DFT results

## Ga2Te2Se in Imm2
r2SCAN+rVV10 results
rigidity modulus: 19.7 GPa
E: 48.8 GPa
Poisson's ratio ν: 0.24
mass density: 5.36 g/cm³
bulk modulus −V(∂P/∂V): 29.7 GPa
A_U: 1.3
measured: Ga2Te2Se (defect zincblende, semi-periodic 2D vacancy structures, F-43m): bulk modulus = 40.5 GPa (powder, 300 K, high-pressure X-ray diffraction in diamond anvil cell)

## Rb3Mg2Cl7 in I4/mmm
r2SCAN+rVV10 shifted to the HSE06 gap results
n_∞: 1.65
ε_∞: 2.72
refractive index at 589 nm: 1.67
Δn (long-wavelength limit): 0.001
birefringence at a wavelength of 589 nm: 0.001
V-number: 52

## BiInS2 in P21/m
r2SCAN+rVV10 results
interband part of Im ε(ω) at a photon energy of 3 eV: 9.8
interband part of Im ε(ω) at a photon energy of 5 eV: 11

## LiMnO(AsO4) in P-1
r2SCAN+U shifted to the HSE06 gap results
n_∞: 2.17
ε_∞: 4.69
refractive index at 589 nm: 2.29
Δn (long-wavelength limit): 0.243
birefringence at a wavelength of 589 nm: 0.293
V-number: 11

## CaLaPdSi3 in Fmmm
r2SCAN results
N_3d(E_F) of Ca in states/(eV·Ca atom): 0.15
N_5d(E_F) of La in states/(eV·La atom): 0.27
N_4f(E_F) of La in states/(eV·La atom): 0.045
N_4d(E_F) of Pd in states/(eV·Pd atom): 0.062
N_3p(E_F) of Si in states/(eV·Si atom): 0.16

## SrLa2Au in P4mm
r2SCAN results
formation enthalpy: -0.38 eV/atom

## Pd4Au3Sb2 in C2/m
r2SCAN results
worst-axis resistivity scaling figure of merit ρ_0 × λ: 27.5 ×10⁻¹⁶ Ω m²

## C9H7BrCuN3O2 in P-1
r2SCAN+rVV10 results
shortest Cu–Br distance: 2.34 Å

## ScZrPTe in R3m
r2SCAN results
volume-normalised absorption cross-section of a small spherical particle in water over 400–700 nm: 15 μm²/μm³
volume-normalised absorption cross-section of a small spherical particle in water over 700–1350 nm: 7.2 μm²/μm³

## BiAlO3 in Pmc21
r2SCAN results
energy separation ΔE to the next valence band: 0.41 eV

## HfTi2 in P-62m
r2SCAN results
absorptive part ε_2 of the interband dielectric function averaged from 800 to 2500 nm: 40

## ScPd2Ag in P4/mmm
r2SCAN results
formation enthalpy: -0.69 eV/atom

## Na3Ce3ThS8 in R-3m
r2SCAN+rVV10 results
absolute local spin moment on Ce including SOC: 0.98 μ_B
net spin magnetic moment including spin–orbit interaction: 0.99 μB per formula unit

## Ba2CaSn6 in P-3m1
r2SCAN results
N_5d(E_F) of Ba in states/(eV·Ba atom): 0.40
N_3d(E_F) of Ca in states/(eV·Ca atom): 0.28
N_5s(E_F) of Sn in states/(eV·Sn atom): 0.055
N_5p(E_F) of Sn in states/(eV·Sn atom): 0.48

## CuPdSe in C2/m
r2SCAN results
ε_1 at 633 nm: 0.99
imaginary part of the dielectric function at 633 nm: 12

## Fe3Ti(PO4)6 in R3
HSE06 results
computed band gap: 0.59 eV

## Ca2SnAs2 in P4/mbm
r2SCAN+rVV10 results
Sn 5s electron count per atom (filled states): 1.6
band center ε_5s − E_F of occupied Sn states: -6.81 eV
Sn 5p electron count per atom (filled states): 2.6
As 4s electron count per atom (filled states): 1.8
band center ε_4s − E_F of occupied As states: -10.26 eV
As 4p electron count per atom (filled states): 4.3

## Zr3PtN in Cmcm
r2SCAN results
bandwidth of hyperbolic dispersion: 0.00 eV
absorptive part ε_2 of the interband dielectric function averaged from 800 to 2500 nm: 34

## CdSn2O2BrCl in Cm
r2SCAN results
r2SCAN E_g w/o SOC: 2.39 eV

## Na2CeNpCl8 in P-1
r2SCAN+U results
Ce local moment: 1.00 μ_B
Np local moment: 3.66 μ_B

## La2Mg4NiPd in Amm2
r2SCAN results
shortest Mg–Ni distance: 2.76 Å
shortest Mg–Pd distance: 2.81 Å
shortest La–Ni distance: 2.86 Å
shortest La–Pd distance: 2.91 Å

## Rb2NbCl6 in I4/mmm
r2SCAN+rVV10 results
magnetic moment: 0.00 μ_B/atom

## FeB in Cmcm
r2SCAN results
rigidity modulus: 179 GPa
E: 436 GPa
Poisson's ratio ν: 0.22
mass density: 6.87 g/cm³
bulk modulus −V(∂P/∂V): 255 GPa
A_U: 0.11
measured: FeB (Pnma): Poisson's ratio = 0.15, bulk modulus = 248 GPa (powder, X-ray diffraction in a diamond anvil cell to 24 GPa); FeB (orthorhombic, Pnma): Young's modulus = 588.4 GPa, density = 6.73 g/cm³ (theoretical density)

## BaMnTeO6 in P312
r2SCAN+U results
Weiss temperature: -5.8 K